{"compound": "wurtzite GaSb", "space_group": "#186", "method": "GGA-PBEsol", "cell parameter a [Å]": 4.308, "unit-cell parameter c [Å]": 7.099, "density ρ [g cm⁻³]": 5.574, "mean NN distance [Å]": 2.643, "minimum Ga–neighbor distance d_min [Å]": 2.643, "measured": "GaSb (F-43m): density 5.6137 g/cm³ (single crystal, 298 K)"}
{"compound": "rhombohedral NbZr4CN4", "space_group": "#160", "system": "+2.4% (0001) biaxial strain", "method": "r²SCAN", "cell parameter a [Å]": 3.320, "unit-cell parameter c [Å]": 38.80, "density ρ [g cm⁻³]": 7.070, "mean NN distance [Å]": 2.299, "minimum distance from Zr to its nearest neighbors [Å]": 2.285, "maximum distance from Zr to its first-shell neighbors [Å]": 2.356}
{"compound": "monoclinic MoSr3O6", "space_group": "#14", "system": "-1% (100) biaxial strain", "method": "r²SCAN", "cell parameter a [Å]": 5.845, "cell length b [Å]": 6.018, "unit-cell parameter c [Å]": 10.07, "density ρ [g cm⁻³]": 5.152, "mean NN distance [Å]": 2.090, "minimum distance from O to its nearest neighbors [Å]": 1.920}
{"compound": "orthorhombic C2H6Cl5SeTa", "space_group": "#36", "method": "HSE06+D3", "cell parameter a [Å]": 8.177, "cell length b [Å]": 12.14, "unit-cell parameter c [Å]": 10.95, "density ρ [g cm⁻³]": 2.855, "mean NN distance [Å]": 1.633, "minimum distance from H to its nearest neighbors [Å]": 1.086}
{"compound": "TiIrCuAl5", "space_group": "P3m1", "system": "+1% biaxial strain in the (0001) plane", "method": "r²SCAN", "cell parameter a [Å]": 4.242, "unit-cell parameter c [Å]": 7.946, "density ρ [g cm⁻³]": 5.882, "mean NN distance [Å]": 2.542, "minimum distance from Ir to its nearest neighbors [Å]": 2.494, "maximum distance from Ir to its first-shell neighbors [Å]": 2.877}
{"compound": "MgAgAs-type PtTiGe", "method": "r²SCAN", "cell parameter a [Å]": 5.950, "density ρ [g cm⁻³]": 9.951, "mean NN distance [Å]": 2.576, "measured": "a = 5.935 Å (powder, diffraction)"}
{"compound": "tetragonal Al2GeS", "space_group": "#122", "system": "pressurized to 4 GPa", "method": "HSE", "cell parameter a [Å]": 5.466, "unit-cell parameter c [Å]": 11.13, "density ρ [g cm⁻³]": 3.170, "mean NN distance [Å]": 2.378, "minimum distance from S to its nearest neighbors [Å]": 2.375, "maximum distance from S to its first-shell neighbors [Å]": 2.375}
{"compound": "trigonal Zn2MgSe2Te", "space_group": "#156", "method": "HSE", "cell parameter a [Å]": 4.192, "unit-cell parameter c [Å]": 20.65, "density ρ [g cm⁻³]": 4.658, "mean NN distance [Å]": 2.538}